Crystal & Space group & Case & Functional & Result & observed \\
\hline
CdPbF$_{4}$ & P4/mmm & P = 10 GPa & M06-HF & theoretical direct band gap 12.23 eV & - \\
C$_{5}$H$_{12}$Cl$_{2}$N$_{2}$Pd & P2$_{1}$2$_{1}$2$_{1}$ & P = 4.5 GPa & hybrid DFT (HSE06) & theoretical direct band gap 3.786 eV & - \\
Pb$_{6}$S$_{5}$Se & C2/m & -0.8% uniaxial deformation along [100] & M06-SX & theoretical direct band gap 0.919 eV & - \\
C10H2I2O2S2 & P21/c & at 1.5 GPa & HSE06+D3(BJ) & theoretical direct band gap 1.406 eV; hole conductivity effective mass (directional harmonic mean) 1.040 mₑ & - \\
Nb2O5 & C2/m & +1.5% shear strain between [001] and [010] & DFT-PBEsol & theoretical direct band gap 2.748 eV & unstrained Nb2O5 (orthorhombic, Pbam): band gap 3.5 eV \\
GeCl$_{2}$Br$_{2}$ & C2/c & P = 6 GPa & DD-RSH-CAM & theoretical direct band gap 5.576 eV & - \\
skippenite (Bi$_{2}$Se$_{2}$Te) & R-3m & +3.6% uniaxial deformation along [0001] & HSE06+D3 & theoretical direct band gap 1.586 eV; median optical transition energy 3.097 eV; ΔE vs. the undeformed cell 2.434 meV atom⁻¹; stress along the uniaxial loading direction (positive for tension) 0.601 GPa & unstrained Bi2Se2Te (alloy, R-3m): band gap 0.25 eV (ARPES at 10-80 K) \\
silver aluminum disulfide & R3m & - & r²SCAN50 & theoretical direct band gap 5.478 eV; median optical transition energy 9.884 eV & AgAlS2 (I-42d): band gap 3.19 eV (the energy of the direct band-edge exciton, at 300 K, by thermoreflectance spectroscopy, on a single crystal) \\
Nb$_{2}$SrLi$_{2}$O$_{7}$ & I4/mmm & +1% biaxial strain parallel to (001) & hybrid DFT (HSE06) & theoretical direct band gap 3.481 eV; ΔE vs. the undeformed cell 2.402 meV atom⁻¹; average in-plane stress (tensile positive) 3.404 GPa & - \\
Pb4SnSTe4 & I4/mmm & -0.8% uniaxial strain along [001] & hybrid DFT (HSE06) & theoretical direct band gap 0.646 eV & - \\
BiPbRb & P6$_{3}$mc & +1% biaxial strain parallel to (11-20) & DFT (r2SCAN) & theoretical direct band gap 0.474 eV & - \\
ScGe$_{2}$BiTe$_{5}$ & P3m1 & - & MN12-SX & theoretical direct band gap 1.193 eV & - \\
Al$_{3}$BP$_{3}$Sb & Amm2 & - & LAK & theoretical direct band gap 1.553 eV & - \\
BaSrHfS4 & P21/m & - & hybrid DFT (HSE06) & theoretical direct band gap 3.442 eV & - \\
corundum-type Ta$_{2}$Mg$_{4}$O$_{9}$ & - & - & hybrid DFT (HSE06) & theoretical direct band gap 5.970 eV & - \\
C$_{7}$H$_{8}$S & P2$_{1}$ & - & HSE06+D3 & theoretical direct band gap 4.816 eV; hole conductivity effective mass (directional harmonic mean) 5.661 mₑ & - \\